Simulation summary

Calculations on orthorhombic ordered Mg0.2Hg0.8Se0.2Te0.8 (space group Imm2) with DFT-HSE06 yield an effective mass of electrons of 0.04 mₑ.

Calculations on orthorhombic ordered ZnS0.5Se0.25Te0.25 (space group Fmm2) with DFT-HSE06 yield a lattice parameter along the a axis of 5.679 Å, a c-axis length of 11.33 Å, a crystal density of 4.837 g/cm³ and a mean nearest-neighbor separation of 2.425 Å.

Experimentally, unstrained TiRh (P4/mmm) has a volume of 14.60 Å³/atom (diffraction). Calculations on TiRh (space group P4/mmm) (+3% uniaxial strain along [001]) with DFT-r2SCAN yield a volume per atom of 14.9 Å³ per atom.

With SCAN+rVV10, we obtain for tetragonal CaCoRuGe2 (space group I-4m2) (+2.4% strain along the [001] axis, no transverse cell relaxation) a mean density of states in a window of roughly ±0.2 eV centred on EF of 0.573 states/eV per atom.